First-principles data

TiZrO4 (Pmc21) / MACE-MPA-0+D3(BJ) (machine-learned potential) / formation energy -3.23 eV/atom [experiment: TiZrO4 (alloy, Pbcn): formation enthalpy = -2024 kJ/mol, or -3.497 eV/atom (298 K, oxide-melt solution calorimetry)]
GeSiN2O (Cm) / LAK / volume 13.1 Å³/atom
Cd1 Cu2 Se1 Si1 Te3 (Cm) / r2SCAN0+SOC / volume 26.5 Å³/atom
Br6 Ni1 Ra1 (R-3m), using the RaPdBr6 cell parameters / r2SCAN / mean distance to the nearest neighbour 2.547 Å / mean distance from the Ni site to its 6 nearest neighbours 2.420 Å
Cu3 Ga2 Zn1 (P4/mmm) / r2SCAN / lowest optical phonon at the zone centre (negative if imaginary) 83.72 cm⁻¹
Cu3 Nb1 Ru3 Ta1 (P4mm) / r2SCAN / formation energy -0.05 eV/atom
B2 Ga1 N2 P1 (I-4m2), ε_biax = +1.2% in the (001) plane / r2SCAN / lowest optical phonon at the zone centre (negative if imaginary) 194.9 cm⁻¹
Cs1 Li1 O4 Os1 (I-4) / DD-RSH-CAM / computed smallest direct gap 4.864 eV